First-principles data

We ran PBE on TaNbN2(100) surface in No. 44 (7.2 Å film) and found that its workfunction is 4.73 eV.
When InAlSb2 in No. 8 is calculated with PBEsol, the lattice parameter along the a axis is 14.85 Å, the unit-cell edge length b is 4.487 Å, the c-axis lattice parameter is 7.757 Å and the β (conventional cell) is 100.0 °.
We ran PBEsol on the (100) surface of zirconium titanate (ZrTiO4) in No. 31 (5.8 Å film) and found that its calculated Eg is 4.11 eV. Measurements on bulk ZrTiO4 (alloy, Pbcn) find a band gap of 3.65 eV (diffuse reflectance at room temperature).
We ran PBEsol on Rb4ClF3 in No. 221 and found that its volume per atom is 26.3 Å³/atom.
When Si substituting for Ga in Li2AuGa in F-43m (1 in 8) is calculated with vdW-DF-cx (remark: doubtful: it includes the strain energy of another functional's geometry), the substitution energy is 0.13 eV.
We ran r2SCAN on EuAg5 in P6/mmm and found that its net magnetization is 1.22 μB per atom.
We ran PBE on Ge4Si in No. 12 and found that its volume per atom is 23.2 Å³/atom.
We ran PET-OMAD-S (machine-learned potential) on a bismuth-for-niobium substitution in niobium monoxide (NbO) in No. 221 (1 in 12) and found that its substitution energy is 4.27 eV.
When Ba2Pd4Bi3As in No. 107 is calculated with PBEsol, the ΔHf is -0.55 eV/atom.
We ran PBE on the (110) surface of TiO2(B) in C2/m (10.7 Å film) and found that its calculated Eg is 2.74 eV. Experiment gives TiO2 (TiO2 (B), C2/m) a band gap of 3.0 eV (n-type).
When hafnium ditelluride (HfTe2) in No. 164 is calculated with LDA, the ΔHf is -0.82 eV/atom.
We ran r2SCAN+D4 on AlGaTeSe in No. 156 and found that its hole effective mass (harmonic mean over directions) is 0.352 mₑ, its shear modulus (VRH average) is 16.73 GPa, its E_Hill is 41.57 GPa, its highest Gamma-point phonon wavenumber of the calculated cell is 410.2 cm^-1 and its enthalpy of mixing ΔH_mix from the P-6m2 end members Ga2TeSe and Al2TeSe is -10.65 meV/atom.
When a bismuth-for-tin substitution (next to 4 Ge) in Sn2GeSi in No. 156 (1 in 16) is calculated with r2SCAN+SOC, the density of states within about 0.4 eV of the Fermi energy is 0.171 states/eV per atom.
When a boron-for-carbon substitution (site 1 of 7) in 21R-silicon carbide (4.76% B) is calculated with PBEsol, the calculated largest Eg near the Fermi energy is 1.125 eV and the calculated gap between the highest occupied and lowest unoccupied levels is 0.000 eV. As measured, undoped SiC (21R, R3m) has a band gap of 2.86 eV (exciton energy gap, at 4.2 or 6 K).
When the (11-20) surface of KGdOSe in R3m (3.8 Å film) is calculated with PBE, the surface energy σ is 0.26 J/m2.
When a niobium-for-molybdenum substitution in sodium molybdate (Na2MoO4) in No. 227 (1 in 4) is calculated with r2SCAN, the total spin magnetic moment of the cell is 1 μ_B and the largest on-site spin moment is 0.200 μ_B.
We ran WC on a neutral niobium vacancy in GaNb4Se8 in No. 216 (26-atom cell) and found that its density of states within about 0.4 eV of the Fermi energy is 0.531 states/eV per atom.
When TaMo4(010) surface in No. 69 (6.8 Å film) is calculated with PBE, the average nearest-neighbour interatomic distance is 2.705 Å, the film thickness measured between the outermost atomic centers is 4.712 Å and the closest atom–atom distance is 2.672 Å.
We ran r2SCAN on HfVSi4(010) surface in No. 38 (3.6 Å film) and found that its workfunction is 4.64 eV.
When the (100) surface of osmium disulfide (OsS2) in No. 58 (18.0 Å film) is calculated with r2SCAN, the workfunction is 4.94 eV.
We ran PBE on orthorhombic sodium tetrafluoroborate(001) surface (10.3 Å film) and found that its E_vac − E_VBM is 9.24 eV.
When a sheet of Bi2Te3 in R-3m (3 layers) is calculated with MACE-MPA-0+D3(BJ) (machine-learned potential), the energy of cleavage is 0.48 J/m2.
We ran WC on AuCuSn2(10-10) surface in No. 164 (3.7 Å film) and found that its workfunction is 4.33 eV.
We ran revPBE on CoIr3Ga12 in No. 38 and found that its volume per atom is 18.2 Å³/atom.
When AuNiPdSn(11-20) surface in No. 156 (6.0 Å film) is calculated with PBE, the workfunction is 4.55 eV.
When Sn substituting for Al in AlN in Fm-3m (1 in 16) is calculated with optB86b-vdW (remark: doubtful: the moment doesn't fit the electron count, so bands are partly filled on this k-mesh), the total spin magnetic moment of the cell is 0.545 μ_B and the largest on-site spin moment is 0.209 μ_B.
When a neutral germanium antisite on the silicon site (site 5 of 12) in SnGe3Si12 in No. 1 (32-atom cell) is calculated with HSE06@PBE, the calculated largest Eg near the Fermi energy is 0.850 eV and the calculated gap between the highest occupied and lowest unoccupied levels is 0.850 eV.
When InGaSb2 in P3m1 is calculated with PBE, the lowest optical phonon frequency at Γ (imaginary shown as negative) is 32.80 cm^-1.
When a neutral niobium vacancy (site 2 of 5) in Nb7MoN8 in No. 25 (32-atom cell, from the pure elements) is calculated with PBEsol, the formation energy is 2.43 eV.
When ZrPtSi(010) surface in No. 62 (5.9 Å film) is calculated with PBEsol, the workfunction is 4.49 eV.
When MoCoSi in No. 216 is calculated with PBE (remark: doubtful), the density of states within about 0.4 eV of the Fermi energy is 1.101 states/eV per atom and the spin polarisation near the Fermi level is 18.40 %.
When a sheet of Zr2Se3S in No. 8 (2 layers) is calculated with LDA, the energy of cleavage is 0.25 J/m2.